r2SCAN+rVV10 predicts that PdAsSe (No. 15) has a volume of 21.3 Å³/atom. When PdAsSe (P213) is measured, the volume is 18.87 Å³/atom (diffraction). r²SCAN predicts that tungsten phosphide (No. 109) has a volume of 14.5 Å³/atom. Experimentally, WP (Pnma) has a volume of 14.39 Å³/atom (diffraction). PBEsol gives lanthanum boride (LaB₂) (No. 191) a volume of 13.3 Å³/atom. r²SCAN predicts that Cs3P11 (R32) has a volume of 34.3 Å³/atom.